Calculated properties

At the PBEsol+DMFT level, hexagonal Y₂RuFe₃ in P6₃/mmc shows a theoretical band gap of 0.00 eV.

At the LDA level, the point defect Sn_Ni in fcc nickel (1 in 27) shows a substitution energy of -0.30 eV.

At the r2SCAN level, orthorhombic VMo₃ in Immm shows a formation energy of -0.11 eV per atom.

According to HSE06+D3(BJ), As substituting for Se (site 2 of 3) in In2SeS in P3m1 (1 in 9) has a substitution energy of 2.06 eV.

According to SevenNet-l3i5 (machine-learned potential), LaNbO4 in I41/a (remark: doubtful: the cell is unstable against strain in DFT) has a bulk modulus of 106 GPa. As measured, LaNbO4 (C2/c) has a bulk modulus of 111 GPa (high-pressure study to 3.3 GPa).

According to HSE06, a neutral Mg-on-Mo antisite in MgMoF5 in C2/c (28-atom cell) (remark: not the ground state) has a theoretical gap between filled and empty levels of 0.088 eV, a net spin moment of the cell of 8 μB and a largest spin moment on one atom of 1.964 μB.

According to r2SCAN, the point defect Bi_S in a sheet of TiS₂ (titanium disulphide) (1 in 24) (remark: doubtful) has a work function of 5.12 eV.

According to BLYP, the point defect V_O (q = 0) in orthorhombic MgLaNO in Pmc2₁ (32-atom cell, from the pure elements) (remark: doubtful: it includes the strain energy of another functional's geometry) has a formation energy of 6.20 eV.

According to MACE-MPA-0 (machine-learned potential), tetragonal La₄CuZn in P4/mmm has a formation energy of -0.15 eV per atom.

According to r2SCAN, the point defect V_Pt (q = 0) in rhombohedral PtPdAgB in R3m (28-atom cell) has a mean outward shift of the defect site's first shell of neighbours of 0.095 Å and a largest shift of a host atom of 0.113 Å.

At the HSE06 level, the point defect Re_Fe in cubic Be₄FeSi in F-43m (1 in 8) shows a substitution energy of -0.75 eV.

At the PBEsol level, a (101)-oriented surface of tetragonal MgLa₃Y₂ in P4/mmm (10.6 Å film) shows a mean distance to the nearest neighbour of 3.363 Å, a distance between the film's outermost nuclei of 8.934 Å and a shortest distance between two atoms of 3.182 Å.